First-principles data

1. Tl2Cr2PbO8 in R-3m, neutral chromium-on-thallium antisite defect (CrTl), supercell of 26 atoms: SCAN+rVV10 net μ_spin per cell 5 μ_B, largest on-site spin moment 2.817 μ_B
2. Zr3NiCu2Al3 in P-62m, (10-10) surface, 16.9 Å film: DFT (PBEsol) E_vac − EF 3.48 eV
3. Al12Si(001) in Im-3, film thickness 3.8 Å: DFT-LDA (remark: doubtful: it includes the strain energy of another functional's geometry) surface formation energy 1.07 J m⁻²
4. Mn7PdN2 in P4/mmm, substitutional sulfur on the nitrogen site (SN), 1-in-8 replacement: HSE06 hybrid DFT largest on-site spin moment 4.181 μ_B
5. α-vanadium pentoxide in Pmmn: HSE06 hybrid DFT (remark: doubtful: it relaxed to a cell whose proportions differ from the given one's by over 8%) volume 13.8 Å³/atom [lab value: volume = 12.91 Å³/atom (diffraction)]
6. Sr2CuGe2 in C2/m: HSE06 hybrid DFT (remark: doubtful: it includes the strain energy of another functional's geometry) E_form -0.50 eV atom⁻¹
7. KLi2As in R-3m, substitutional selenium on the arsenic site (SeAs), 1-in-16 replacement: DFT-LDA (remark: doubtful) net μ_spin per cell 0.005 μ_B, largest on-site spin moment 0.000 μ_B
8. ZnSnAsSb(010) in Cc, film thickness 4.3 Å: r²SCAN+SOC (remark: doubtful: it includes the strain energy of another functional's geometry) surface formation energy 0.48 J m⁻²
9. Ba2MgAg2 in P4/mbm, neutral silver monovacancy (VAg), supercell of 30 atoms: r2SCAN meta-GGA density of states within about 0.4 eV of the Fermi energy 0.739 states/eV per atom
10. IrPt(10-11) in R-3m, film thickness 9.5 Å: optB88-vdW E_vac − EF 5.46 eV
11. HfAt4 in P-1, neutral astatine monovacancy (VAt) (1-fold site), supercell of 30 atoms: HISS computed largest Eg near the Fermi energy 1.565 eV, computed energy gap between occupied and unoccupied states 1.565 eV, net μ_spin per cell 1 μ_B, largest on-site spin moment 0.349 μ_B
12. Rh2Cu in P-3m1, substitutional cobalt on the copper site (CoCu), 1-in-9 replacement: DFT (PBEsol) (remark: doubtful) net μ_spin per cell 2.508 μ_B
13. FePd2Zn(110) in P4/mmm, film thickness 3.9 Å: DFT (PBEsol) surface formation energy 1.83 J m⁻²
14. Y3C, (11-20) film, about 7 Å thick, with Sc for the outermost Y: HISS+SOC density of states within about 0.2 eV of the Fermi energy 0.525 states/eV per atom
15. ordered MgGe0.5Si0.5O3(010) in P2_1/c, film thickness 10.1 Å: r²SCAN+rVV10 computed band gap 3.37 eV
16. Co2CuSn4 in C2/m: r2SCAN meta-GGA volume 18.4 Å³/atom